Calculated properties

GeSc2S2Te2 [Imm2] by PBE => calculated density 4.536 g/cm³, mean nearest-neighbor separation 2.593 angstrom, a 5.502 angstrom, cell parameter along the b axis 5.754 angstrom, lattice parameter c 11.14 angstrom, mean distance d_avg of the 6 nearest atoms from the Sc site 2.787 angstrom
orthorhombic GeSiO4 [Cmmm], -0.8% equibiaxial strain in (001) by PBE => total energy per atom referenced to zero strain 1.631 meV per atom, half-trace of the in-plane stress tensor (compression negative) -3.286 GPa
8H-SiC, initially P63mc by EDIP (force field) => polycrystalline shear modulus in the Voigt-Reuss-Hill approximation 152.2 GPa, Hill Young's modulus EH 372.8 GPa, elastic constant C11 436.6 GPa, elastic constant C12 129.0 GPa, elastic constant C13 112.3 GPa, elastic constant C33 453.1 GPa [measured: SiC (6H, P63mc): Young's modulus 470 GPa (single crystal, 298 K, indentation on basal plane; platelets with minor 4H, indentation elastic recovery); SiC (α, P63mc): shear modulus 191 GPa (ceramic, extrapolated to zero porosity)]
orthorhombic ZnSiO3 [Imm2], +2% equibiaxial strain in (010) by PBEsol+D3 => directionally averaged hole effective mass (harmonic mean) 0.951 m_e
HAlO2 [Pnma], on the lattice of HGaO2 by PBE => average electron effective mass 0.37 m_e
SnSiO4 [Cmmm], +2.4% biaxial strain in the (010) plane by revTPSS => total energy per atom referenced to zero strain 22.85 meV per atom, half-trace of the in-plane stress tensor (compression negative) 15.47 GPa
ScPb2SbO6 [P4/mmm] by optB88-vdW => directionally averaged hole effective mass (harmonic mean) 0.639 m_e
orthorhombic SiSn [Pmma], -0.8% equibiaxial strain in (001) by PET-MAD-S 1.6 (machine-learned potential) (remark: without LO-TO splitting) => highest phonon wavenumber at q = 0 (without LO–TO splitting) 438 cm⁻¹
ScCu2GaO4 [P-3m1], at 12 GPa by PBEsol => relative volume variation -6.930 %
matlockite-type BaFCl [P4/nmm] by PBEsol+D3 => mean atomic volume 22 A^3/atom [measured: volume 23.56 Å³/atom (diffraction)]
InAlN2 [P3m1] by PBE => polycrystalline shear modulus in the Voigt-Reuss-Hill approximation 74.49 GPa, Hill Young's modulus EH 191.4 GPa, elastic constant C11 246.6 GPa, elastic constant C12 96.27 GPa, elastic constant C13 84.33 GPa
monoclinic Mn2VCr3O8 [C2/m] by PBE+U => mean atomic volume 11 A^3/atom
trigonal RbAgBr2 [P-3m1] by PBE => mean atomic volume 32 A^3/atom
monoclinic FeCo2Ni3 [C2/m], 20 GPa by PBEsol => mean atomic volume 10 A^3/atom
orthorhombic Ba3ZrTi2O9 [Pmm2], -2% strain applied along the [001] axis by PBEsol => average electron effective mass 0.75 m_e
Sc2InBN4 [Cmmm] by PBE (remark: without LO-TO splitting) => highest phonon wavenumber at q = 0 (without LO–TO splitting) 682 cm⁻¹
Hg2STe [P3m1] by Stillinger-Weber (force field) => polycrystalline shear modulus in the Voigt-Reuss-Hill approximation 16.03 GPa, Hill Young's modulus EH 43.49 GPa, elastic constant C11 68.90 GPa, elastic constant C12 40.29 GPa, elastic constant C13 38.88 GPa, elastic constant C33 82.85 GPa
HfZr2N3 [P-6m2] by PET-OMat-S (machine-learned potential) => mean atomic volume 12 A^3/atom
orthorhombic ZrHfTa2Si2 [Amm2], 6 GPa by r2SCAN => a 4.578 angstrom, cell parameter along the b axis 3.683 angstrom, lattice parameter c 12.20 angstrom, calculated density 11.11 g/cm³, mean nearest-neighbor separation 2.587 angstrom, mean distance d_avg of the 12 nearest atoms from the Hf site 2.960 angstrom
LaCuOSe [P4/nmm], on the lattice of LaCuOS by PBEsol => computed VBM–CBM gap 1.3 eV [measured: unstrained LaCuOSe (ZrCuSiAs type, P4/nmm): band gap 2.8 eV]
MoMnCdAl9 [P-6m2] by PET-OMat-S (machine-learned potential) => elastic constant C44 2.30 GPa, νH 0.430
IrCo2 [P-3m1], -1.2% uniaxial strain along [0001] by MACE-MPA-0 (machine-learned potential) (remark: not the ground state) => total energy per atom referenced to zero strain 2.229 meV per atom, uniaxial tensile stress (negative in compression) -4.808 GPa
orthorhombic NbTiSi2 [Pmmm] by PBEsol => mean density of states in a window of roughly ±0.2 eV centred on EF 0.606 states/eV per atom, Fermi velocity averaged over the Fermi surface 4.486 10⁵ m/s
Hf4TiB5 [Immm] by LDA => mean density of states in a window of roughly ±0.2 eV centred on EF 0.570 states/eV per atom
NaNiZrO4 [Imma] by PBE+U => mean atomic volume 13 A^3/atom
tetragonal CaPbZr2O6 [P4mm] by PBEsol => ΔHf -2.9 eV/atom
2H-AlP, -3.6% equibiaxial strain in (11-20) by r2SCAN => a 3.785 angstrom, lattice parameter c 6.120 angstrom, calculated density 2.458 g/cm³, mean nearest-neighbor separation 2.323 angstrom, shortest P–neighbor distance in the first coordination shell 2.323 angstrom, longest P bond length in the first coordination shell 2.349 angstrom [measured: unstrained AlP (zincblende, F-43m): density 2.42 g/cm³ (298 K)]
monoclinic WMo3S4Se4 [Cm], +4.5% strain applied along the [001] axis by PBE+D3(BJ) => longest W bond length in the first coordination shell 2.529 angstrom, strain averaged over the two transverse directions -0.795 %
orthorhombic VSnO4 [Cmmm] by LAK => magnetization M 0.2 μB/atom
trigonal RhRu2Ni [P3m1] by r2SCAN => mean density of states in a window of roughly ±0.2 eV centred on EF 1.172 states/eV per atom, Fermi velocity averaged over the Fermi surface 3.466 10⁵ m/s
InTe, 2D form by WC => computed VBM–CBM gap 1.3 eV
MgZnF4 [P-421m] by SevenNet-0+D3(BJ) (machine-learned potential) => ΔHf -2.9 eV/atom